| Crystal | Space group | System | Functional | Result | experiment |
|---|---|---|---|---|---|
| B-tantalum pentoxide | - | (001) in-plane biaxial strain of +0.5% | HSE06 | calculated smallest direct gap 4.806 eV; energy difference ΔE with respect to the unstrained lattice 0.442 meV atom⁻¹; mean biaxial stress (tension positive) 1.464 GPa | unstrained Ta2O5 (Amm2): band gap = 4.0 eV (powder, diffuse reflectance) |
| V$_{4}$Co$_{5}$P$_{5}$ | I-4 | - | HSE06 | calculated smallest direct gap 1.795 eV | - |
| Mn2GeSe4 | I-42m | -2.4% uniaxial strain along [001] | HSE12s | calculated smallest direct gap 2.501 eV; directionally averaged hole effective mass (harmonic mean) 1.098 m0; max. atomic spin moment m$_{s}$ 4.448 Bohr magnetons | - |
| W2MoS4Te2 | Cm | +2% uniaxial strain along [010], other dimensions held | r2SCAN+D3(BJ) | calculated smallest direct gap 1.396 eV | - |
| thiourea | Pmc2$_{1}$ | P = 4 GPa | r2SCAN0 | calculated smallest direct gap 5.292 eV | - |
| B2AsSb | Aem2 | - | r²SCAN | calculated smallest direct gap 1.038 eV | - |
| InGa$_{2}$TeSe$_{2}$ | P3m1 | (0001) in-plane biaxial strain of -2% | GW (G0W0@HSE06) | calculated smallest direct gap 1.690 eV | - |
| wurtzite ZnS | P63mc | +3.6% shear strain between [1-100] and [11-20] | HSE06 | calculated smallest direct gap 3.273 eV; directionally averaged hole effective mass (harmonic mean) 0.502 m0; energy difference ΔE with respect to the unstrained lattice 2.633 meV atom⁻¹; τ 1.202 GPa | unstrained ZnS (2H, P63mc): band gap = 3.91 eV (2 K, gap at Gamma); unstrained ZnS (P63mc): hole mass = 0.49 m_e (in the basal plane, top) |
| K2InBiBr6 | R3 | - | HSE06 | calculated smallest direct gap 1.980 eV | - |
| PbMgS2 | P3m1 | - | WC | calculated smallest direct gap 1.620 eV | - |
| Mg$_{6}$SeS$_{2}$Te$_{3}$ | P31m | (0001) in-plane biaxial strain of -0.5% | TASK | calculated smallest direct gap 3.772 eV | - |
| C$_{9}$H$_{11}$ClN$_{2}$O | P-1 | - | optB88-vdW | calculated smallest direct gap 2.961 eV | - |
| In$_{2}$Al$_{3}$PAs$_{4}$ | Imm2 | - | WC | calculated smallest direct gap 1.016 eV | - |
| xenon | Fm-3m | P = 4 GPa | LDA | calculated smallest direct gap 6.224 eV | Xe (solid, Fm-3m) at ambient pressure: band gap = 9.3 eV (55 K) |
| Cs2AgBiCl6 double perovskite | Fm-3m | -2.25% biaxial strain in the (001) plane, other dimensions held | HSE06 | calculated smallest direct gap 3.849 eV; directionally averaged hole effective mass (harmonic mean) 0.402 m0; energy difference ΔE with respect to the unstrained lattice 6.687 meV atom⁻¹; mean biaxial stress (tension positive) -1.490 GPa | - |
| LaZrNbO6 | P-31c | - | TM | calculated smallest direct gap 3.867 eV | - |
| ZrSnPtS$_{6}$ | P-31c | - | HSE06 | calculated smallest direct gap 2.298 eV | - |
| SbSc3Se6 | P21/m | - | GW (G0W0@HSE06) | calculated smallest direct gap 1.929 eV | - |
| Ag$_{2}$HgBr$_{2}$I$_{2}$ | P1 | - | HSE06 | calculated smallest direct gap 2.361 eV; G$_{Hill}$ 4.78 GPa; E$_{VRH}$ 12.51 GPa; Poisson's ratio (Voigt–Reuss–Hill average) 0.308; longitudinal wave speed c$_{L}$ in a polycrystal 1.794 km/s; transverse acoustic velocity v$_{T}$ in polycrystalline form 0.944 km/s | - |
| LuMoN$_{3}$ | Ama2 | - | HSE06 | calculated smallest direct gap 2.476 eV; directionally averaged hole effective mass (harmonic mean) 0.778 m0; median optical transition energy 6.066 eV | - |
| TlSr$_{2}$BiO$_{5}$ | Immm | - | LAK | calculated smallest direct gap 2.071 eV | - |
| 8H-silicon carbide | - | +5.4% [11-20]/[1-100] shear strain | GFN1-xTB (tight binding) | calculated smallest direct gap 2.732 eV | unstrained SiC (cubic, F-43m): smallest direct gap = 6.0 eV (300 K) |
| Li3PO4 | Pnma | - | HSE06 | calculated smallest direct gap 7.894 eV | optical gap = 8.37 eV (single crystal, 78 K, optical absorption edge at K = 100 cm-1) |
| C$_{4}$H$_{21}$NO$_{6}$ | P2$_{1}$/m | P = 0.5 GPa | DD-r2SCANH | calculated smallest direct gap 8.867 eV | - |